lonsdaleite germanium, (0001) plane strained biaxially by -1.2%; PBE (remark: without LO-TO splitting); top zone-centre optical mode: 286 1/cm; vs experiment: unstrained Ge (4-layer polytype, P63/mmc): highest zone-centre phonon = 299 cm⁻¹ (powder, Raman)
tetragonal Ir-Rh-Al compound IrRhAl₂ [P4/mmm], (001) plane strained biaxially by -1%; LDA (remark: without LO-TO splitting); top zone-centre optical mode: 445 1/cm
Pb2CGe [Cm]; PET-OMat-S (machine-learned potential) (remark: without LO-TO splitting); top zone-centre optical mode: 506 1/cm
hexagonal TaN (tantalum mononitride) [P6₃/mmc], fixed HfN cell; PET-OMat-S (machine-learned potential) (remark: without LO-TO splitting); top zone-centre optical mode: 607 1/cm
tetragonal ordered Sc₀.₅In₀.₅N [P4/mmm], -1% uniaxial strain parallel to [110]; PBEsol (remark: without LO-TO splitting); top zone-centre optical mode: 505 1/cm
GeSSe, two-dimensional crystal; LDA (remark: without LO-TO splitting); top zone-centre optical mode: 354 1/cm
tetragonal BaCdBiF (barium cadmium bismuth fluoride) [P4/nmm]; PET-MAD-S 1.6 (machine-learned potential) (remark: without LO-TO splitting); top zone-centre optical mode: 213 1/cm
CuPt-ordered GaP₀.₅As₀.₅ [R3m], (112̄0) plane strained biaxially by -0.75%; PBEsol (remark: without LO-TO splitting); top zone-centre optical mode: 357 1/cm
trigonal Zn₃STe₂ [P3m1]; PET-OMat-S (machine-learned potential) (remark: without LO-TO splitting); top zone-centre optical mode: 284 1/cm
orthorhombic Mg₆SeTe₅ [Cmmm]; MACE-MPA-0 (machine-learned potential) (remark: without LO-TO splitting); top zone-centre optical mode: 179 1/cm
zinc-blende GaAs [F-43m], +0.75% biaxial strain in the (110) plane; bond-order (force field) (remark: without LO-TO splitting); top zone-centre optical mode: 302 1/cm; vs experiment: unstrained GaAs (F-43m): highest zone-centre phonon = 269 cm⁻¹ (far-infrared ellipsometry)
cubic ordered Hf₀.₇₅Zr₀.₂₅N [Pm3̄m]; PET-OMat-S (machine-learned potential) (remark: without LO-TO splitting); top zone-centre optical mode: 497 1/cm